Calculated properties

Within hybrid DFT (HSE06), Ta2MoLi [P4/mmm] (on the lattice of Ta2MoZn) is found to have a computed band gap of 0.00 eV.

Measurements on unstrained Ru (P63/mmc) find a band gap of 0 eV (a metal, no gap). Within DFT (r2SCAN), Ru (under uniaxial strain of -1.5% in the [112̄0] direction) is found to have a computed band gap of 0.00 eV.

Within TASK, orthorhombic zirconium tin carbide ZrSn₂C₃ [Imm2] is found to have a computed band gap of 1.79 eV.

cubic magnesium zirconium phosphide MgZr₃P [Pm3̄m] was studied in hybrid DFT (HSE06), where its computed band gap equals 0.00 eV.

Within hybrid DFT (HSE06), orthorhombic BaCuSn intermetallic [Imm2] is found to have a computed band gap of 0.00 eV.

Ba3Sc4O9 [R-3] was studied in hybrid DFT (HSE06), where its computed band gap equals 4.99 eV.

Within DFT (PBEsol), tetragonal rubidium silver selenide RbAgSe [P4/nmm] is found to have a computed band gap of 0.38 eV.

Within hybrid DFT (HSE06), orthorhombic VRuPtPd intermetallic [Pmmm] is found to have a computed band gap of 0.00 eV.

hexagonal hafnium tungsten nitride HfWN₂ [P6̄m2] was studied in BEEF-vdW, where its computed band gap equals 0.00 eV.

Cu3PS4 [Pmn21] (-1.5% biaxial strain in the (010) plane) was studied in AM05, where its computed band gap equals 1.23 eV.

When CuAlTe2 (I-42d) at ambient pressure is measured, the band gap is 2.06 eV. Within MS1, monoclinic copper aluminum telluride CuAlTe₂ [Pm] (under 1.5 GPa pressure) is found to have a computed band gap of 0.77 eV.

cubic Cd₄SeO₃ [P4̄3m] was studied in PBEsol+D3, where its computed band gap equals 0.00 eV.

Within TASK, rhombohedral sodium silver fluoride NaAgF₆ [R3̄m] (under 1.5 GPa pressure) is found to have a computed band gap of 1.53 eV.

Within DFT (r2SCAN), monoclinic manganese cobalt nickel telluride MnCoNi₂Te₈ [C2/m] (remark: not the ground state) is found to have a computed band gap of 0.00 eV.

When unstrained InSe (rhombohedral, R3m) is measured, the band gap is 1.32 eV (indirect). Within DD-RSH-CAM, γ-InSe ([11̄00]–[112̄0] shear strain: +3.38%) is found to have a computed band gap of 1.49 eV.

monoclinic calcium tin telluride CaSn₅Te₆ [C2/m] was studied in hybrid DFT (HSE06), where its computed band gap equals 0.62 eV.

Within GW (G0W0 from HSE06), Mg2SnGeO6 [R3] is found to have a computed band gap of 6.19 eV.

Li2CaCd2Te4 [C2/m] was studied in hybrid DFT (HSE06), where its computed band gap equals 2.08 eV.

In experiments on unstrained TiAl3 (phase not stated), the band gap is 0 eV (metallic, no gap). L12 TiAl3 [Pm-3m] (+0.5% uniaxial strain along [110]) was studied in HSE12s, where its computed band gap equals 0.00 eV.

rhombohedral Al₅In₂As₆Sb [R3m] was studied in DFT (r2SCAN), where its computed band gap equals 0.16 eV.

As measured, BaHfN2 (P4/nmm) has a band gap of 2.17 eV (polycrystal, optical absorption edge). BaHfN2 [P4/nmm] was studied in r2SCAN+SOC, where its computed band gap equals 1.60 eV.

monoclinic SbTeCl [C2/m] (same cell size and shape as SbSeCl) was studied in GW (G0W0 from r2SCAN), where its computed band gap equals 0.50 eV.

tetragonal platinum palladium silver silicide PtPdAgSi [P4mm] was studied in DFT-LDA, where its computed band gap equals 0.00 eV.

tetragonal ordered Al₀.₅Ga₀.₅Sb [P4̄m2] was studied in hybrid DFT (HSE06), where its computed band gap equals 1.11 eV.

Within DFT-LDA, orthorhombic Ta₄CuAu₂ intermetallic [Cmmm] (same cell size and shape as Ta₄CuNi₂) is found to have a computed band gap of 0.00 eV.

monoclinic ordered Al₀.₇₅Ga₀.₂₅Se₀.₅S₀.₅ [Pm] was studied in HSE06+D3, where its computed band gap equals 2.08 eV.

Within hybrid DFT (HSE06), BaSrSn2N4 [I-4] (-0.5% uniaxial strain along [110]) is found to have a computed band gap of 2.28 eV.

Within hybrid DFT (HSE06), tetragonal ordered YTe₀.₅Se₁.₅ [P4̄m2] is found to have a computed band gap of 0.00 eV.

Within hybrid DFT (HSE06), rhombohedral francium potassium iodide FrKI₂ [R3̄m] (-3% biaxial strain parallel to (0001)) is found to have a computed band gap of 4.55 eV.

tetragonal iron cobalt sulfide Fe₃CoS₄ [I4̄2m] was studied in r2SCAN+D3(BJ), where its computed band gap equals 0.00 eV.

Within DFT (PBEsol), orthorhombic magnesium carbide Mg₂C₃ [Pnnm] is found to have a computed band gap of 1.58 eV.

Within DFT-LDA, trigonal zinc aluminum selenide Zn₂Al₂Se₅ [P3̄m1] is found to have a computed band gap of 0.31 eV.